Calculated properties

PBEsol run on CsSrCaO6I (R3) finished: low-frequency dielectric constant = 9
PBEsol run on NaCaCoH6 (F-43m) finished: low-frequency dielectric constant = 9
PBEsol run on Ca4H6BrCl (C2/m) finished: low-frequency dielectric constant = 14
r2SCAN run on B3 aluminum antimonide finished: low-frequency dielectric constant = 12 [lab value: static permittivity = 12.04]
PBEsol run on Rb2AsOF5 (I4mm) finished: low-frequency dielectric constant = 6
r2SCAN run on actinium oxychloride (AcOCl) (P4/nmm) finished: low-frequency dielectric constant = 13
PBEsol run on Sn3SiO8 (P2/m) finished: low-frequency dielectric constant = 18
PBEsol run on ordered SnSe0.25S0.25Te0.5 (Pm) (remark: doubtful) finished: low-frequency dielectric constant = 61
PBEsol run on Li2ScSbS4 (P2/m) finished: low-frequency dielectric constant = 38
PBEsol run on BaHBrCl (Pm) finished: low-frequency dielectric constant = 9
PBEsol run on Al2InB3P3Sb3 (P31m) (remark: doubtful) finished: low-frequency dielectric constant = 12
PBEsol run on CuCoS2 (P21/m) (remark: doubtful) finished: low-frequency dielectric constant = 21